Calculated properties

Calculations on KCuH3 [I4/mcm] (+2.4% uniaxial strain along [110], other dimensions held) with DFT (PBEsol) (remark: doubtful: the cells may differ in a second way, such as a distortion that only some of them made, so their differences needn't come from the stated change) yield a lowest optical phonon at the zone centre (negative if imaginary) of 76.98 cm⁻¹. Calculations on Au2Bi [P63/mmc] (at 1 GPa) with SevenNet-0 (machine-learned potential) yield a volume of 22 Å³ per atom. When Au2Bi (Fd-3m) at ambient pressure is measured, the volume is 20.87 Å³/atom (diffraction). With DFT-LDA, we obtain for a free-standing 2D crystal of TaHfTe₄ (+3% in-plane biaxial strain) a density of states within about 0.2 eV of the Fermi level of 0.541 states/eV per atom. With DFT (PBE), we obtain for cubic AlAgLi₂ [Fm-3m, cubic] (in the unit cell of Li₂AgSn) a density of states within about 0.2 eV of the Fermi level of 0.316 states/eV per atom and a mean Fermi velocity of 10.24 10⁵ m/s. With DFT (PBE), we obtain for tetragonal SmB₅P [P4mm, tetragonal] a volume of 12 Å³ per atom. Calculations on monoclinic AlScO₃ [C2/m, monoclinic] with DFT (PBEsol) yield a volume of 11 Å³ per atom. Experiment gives AlScO3 (Pnma) a volume of 9.30 Å³/atom (293 K, diffraction). With hybrid DFT (HSE06), we obtain for vacancy-ordered double perovskite SnK₂Br₆ [Fm-3m, cubic] a calculated smallest direct gap of 2.143 eV. With DFT (PBE), we obtain for orthorhombic NiCoFe₂ [Cmcm, orthorhombic] a density of states within about 0.2 eV of the Fermi level of 0.865 states/eV per atom, a spin polarisation near the Fermi level of -62.49 % and a largest spin moment on one atom of 2.675 μB. With GLLB-SC, we obtain for cubic BiAlPb₂O₆ [Fm-3m, cubic] (P = 8 GPa) (remark: doubtful: the differences between the cells may be largely numerical noise or rounding) a mean electron effective mass of 0.35 electron masses. With SevenNet-0 (machine-learned potential), we obtain for HgZnSTe [P3m1] (at 3 GPa) (remark: without LO-TO splitting) a highest zone-center phonon frequency of 269 cm⁻¹. Calculations on CsCl-type InRh [Pm-3m] with SCAN yield a volume of 16 Å³ per atom. Experimentally, it has a volume of 16.32 Å³/atom (diffraction). Calculations on monoclinic SnGe₃S₂Se₂ [Pm, monoclinic] with rev-vdW-DF2 yield a hole mass (harmonic mean over directions) of 0.406 m_e.